Simulation summary

Within r²SCAN+rVV10, the (001) surface of Zn2SnSiAs4 (space group I-42m) is found to have a γ_surf of 0.8 J m-2. Within RPBE, the (101) surface of RuN2 (space group Pnnm) is found to have an E_ads(H) from RPBE of -0.03 eV. Within DFT (LDA), orthorhombic La₁₇ScZn₁₇GeSi₁₈ (space group Pmm2) is found to have a net magnetic moment μ of 0.0 μB/atom. Within hybrid DFT (HSE06), orthorhombic SrLaAl₂O₅F (space group Cmcm) is found to have a calculated E_g of 5.2 eV. tetragonal V₂O₅ (space group P4₂/m) was studied in r²SCAN+D4, where its average volume per atom equals 11 Å³/atom. When V2O5 (Pmmn) is measured, the volume is 12.65 Å³/atom (diffraction). The (2-1-12) surface of Tm7P3S6 (space group P-31m) (against: TiO2) was studied in G₀W₀@r²SCAN, with the vacuum from r²SCAN (remark: 4f levels left out), where its G0W0 ionization potential equals 5.48 eV and its electron affinity χ at the G_0W_0 level equals 4.02 eV. Within hybrid DFT (HSE06), orthorhombic ordered Ga₀.₅Al₁.₅O₃ (space group Pna2₁) is found to have a calculated direct gap E_g^dir of 5.93 eV, a calculated band gap with SOC of 5.93 eV, a density ρ of 4.46 g/cm3 and an energy relative to competing phases of 20 meV per atom. When Ga0.5Al1.5O3 (alloy, R-3c) is measured, the band gap is 7.88 eV (film, XPS energy-loss onset). A (001)-oriented surface of monoclinic In₅Ge₄Se₁₄ (space group C2/m) was studied in r²SCAN+rVV10, where its γ_surf equals 0.1 J m-2. Within DFT (r2SCAN), monoclinic CsCa₄Ta₄VO₁₆ (space group P2₁/c) is found to have an average volume per atom of 13 Å³/atom. A (112̄8)-oriented surface of hexagonal Er₂RhAs₂ (space group P6₃/mmc) was studied in r²SCAN+rVV10, where its γ_surf equals 1.3 J m-2. Within DFT (r2SCAN), a (100)-oriented surface of monoclinic Sr₄RhSn₂O₁₀ (space group P2₁/c) (remark: on (100), O next to Sr, H to O and Sr) is found to have a H₂O dissociation barrier relative to the adsorbed molecule at the r2SCAN level of 0.05 eV. Within DFT (r2SCAN), tetragonal TaSiTe (space group P4/nmm) is found to have a net magnetic moment μ of 0.0 μB/atom. Within DFT (r2SCAN), the (11-20) surface of NiCo3Ge6Te6 (space group R-3) is found to have a workfunction of 4.7 eV. monoclinic Tl₂Al(BO₃)₃ (space group C2/c) was studied in r²SCAN+rVV10, where its density ρ equals 6.76 g/cm3, its energy relative to competing phases equals 20 meV per atom and its crystal binding energy relative to isolated atoms equals 5.67 eV/atom. rhombohedral Pb₂Mn₃O₈ (space group R3̄m) was studied in r²SCAN+U+rVV10, where its G equals 38 GPa and its elastic modulus (E) equals 95 GPa. Li2GeO3 (space group C2/m) was studied in r²SCANh, where its calculated direct gap E_g^dir equals 6.59 eV, its calculated band gap with SOC equals 6.38 eV, its density ρ equals 4.49 g/cm3 and its energy relative to competing phases equals -42 meV per atom. As measured, Li2GeO3 (Cmc21) has an optical gap of 6.0 eV and a density of 3.5 g/cm³ (single crystal, 293 K, ultrasonic velocity). tetragonal BaCu₂O₄ (space group I4₁/a) was studied in r²SCAN+U, where its G equals 31 GPa and its elastic modulus (E) equals 85 GPa. orthorhombic LaTa₈C₈ (space group Cmmm) was studied in a learned potential, on a structure that the potential relaxed and DFT didn't, where its volume after relaxation with a machine-learning interatomic potential instead of DFT equals 13.78 Å³/atom, its MLIP formation energy (MLIP-relaxed structure, no DFT relaxation) equals -0.547 eV/atom and its MLP-predicted formation energy with respect to competing phases for a structure relaxed by the MLP only, without DFT equals 146 meV per atom. trigonal LiAgGa₂O₄ (space group P3̄m1) was studied in DFT (r2SCAN), where its calculated E_g equals 2.0 eV. The (0001) surface of HfTi2Sn3B2O9N2 (space group P3) was studied in DFT (r2SCAN), where its γ_surf equals 0.0 J m-2. A (100)-oriented surface of monoclinic CuBeGaSe₃ (space group P2₁) (slab: large) was studied in the study of adsorption in HSE06+D4 (starting from r²SCAN+rVV10's structures), where its CO adsorption energy (HSE06+D4) equals -0.70 eV. trigonal LiGaSe₂ (space group P3m1) was studied in r²SCAN+rVV10, where its average volume per atom equals 23 Å³/atom. In experiments on LiGaSe2 (Pna21), the volume is 22.98 Å³/atom (diffraction). Within r²SCAN+rVV10, Li3IrPt4 (space group P3m1) is found to have a G of 70 GPa and an elastic modulus (E) of 183 GPa. Within r²SCAN+rVV10, MgWMoN4H2 (space group P3m1) is found to have a bulk modulus B of 134 GPa.